crystal; symmetry; case; observed; method; result
Ag2MgIn4Te4Se4; P-42m; -; -; r2SCAN+D4; "shear modulus 15 GPa; Young's modulus 38 GPa"
LiGa₃As₂Se₂; P4̄m2; -; -; r2SCAN+rVV10; "density 4.79 g/cm³; energy above competing phases 13 meV/atom; cohesive energy 3.51 eV/atom"
PbHfO₃ (lead hafnate); R3̄; -; PbHfO3 (perovskite, Pbam): band gap = 3.4 eV (optical measurement); HSE06; calculated band gap 3.9 eV
TiNbB₄; P6/mmm; -; -; r2SCAN; energy of formation -1.0 eV/atom
ZnAl₅; P6₃/mmc; -; -; PBEsol; "shear modulus 33 GPa; Young's modulus 88 GPa"
Sb₆Te₂Se; R3̄m; -; -; r2SCAN+rVV10; volume 32 Å³/atom
ScSbSe₂S; I4/m; -; -; r2SCAN+rVV10; calculated band gap 1.4 eV
BiSc2GeO2; P4/nmm; (001) surface; -; PBEsol; surface energy 0.2 J/m2